Crystal & Space group & Case & experiment & Method & Calculated bandgap [eV] \\
\hline
AlCl3 & - & sheet & - & r²SCANh & 7.00 \\
AgIn & Pm-3m & - & - & SCAN & 0.00 \\
CaNTe$_3$ & #148 & - & - & DFT-LDA & 0.00 \\
PdAu$_2$Al$_2$Sb & #115 & cell parameters taken from PdAu$_2$In$_2$Sb & - & DFT-LDA & 0.00 \\
M'-type yttrium orthotantalate & - & (100) biaxial strain, ε = +1% & unstrained YTaO4 (P2/c): band gap 5.1 eV (powder, absorption edge and luminescence excitation) & HSE06@PBE & 5.95 \\
InGaN$_2$ & #115 & (001) biaxial strain, ε = -3% & In0.5Ga0.5N (alloy, wurtzite, P63mc): band gap 1.75 eV (film, 295 K, optical absorption) & HSE06@PBE & 1.20 \\
α-quartz silicon(IV) oxide & - & - & band gap 9.0 eV (quartz, approximate) & PBE0 & 8.35 \\
titanium orthosilicate (TiSiO$_4$) & #216 & - & - & SCAN & 4.61 \\
hexagonal cadmium(II) telluride & - & initial space group Cmc21 & CdTe (P63mc): band gap 1.47 eV (film, UV-Vis absorption) & r2SCAN meta-GGA & 1.20 \\
Sr$_2$OBr$_2$ & #65 & - & - & HSE06@PBE & 4.71 \\
GaBAsP & #160 & under uniaxial strain of +0.75% in the [1$\bar{1}$00] direction & - & HSE06@PBE & 1.35 \\
Ag$_2$Cu$_3$NiSn$_2$ & #6 & (001) biaxial strain, ε = -3.6% & - & DFT (PBE) & 0.00 \\
ZnGa$_6$SiN$_8$ & #111 & - & - & AM05 & 1.83 \\
TaMoW$_2$ & #47 & - & - & rSCAN & 0.00 \\
TiRuPb & P-62m & at 2 GPa & - & DFT (PBE) & 0.00 \\
MgCr4Se8 & R3m & on the lattice of MgCr4S8 & - & HSE06 hybrid DFT & 0.00 \\
LaPbAlTiO$_6$ & #129 & - & - & HSE06 hybrid DFT & 2.77 \\
AlBNAs & P-6m2 & - & - & DFT-LDA & 0.55 \\
GaB2N2P & Amm2 & - & - & rVV10 & 1.07 \\
Al$_2$AsSb & #156 & - & - & DFT (PBEsol) & 0.28 \\
Al$_4$P$_3$As & #160 & +1% uniaxial deformation along [11$\bar{2}$0], cell otherwise fixed & - & DFT (PBEsol) & 1.12 \\
MnCo$_3$ & #123 & - & - & PW91 & 0.00 \\
rock-salt nickelous oxide & - & (110) biaxial strain, ε = -3% & unstrained NiO (rock salt, Fm-3m): band gap 3.7 eV & DFT (PBE) & 0.00 \\
Ta4NbC5 & R-3m & -3% uniaxial strain along [0001] & - & DFT (PBE) & 0.00 \\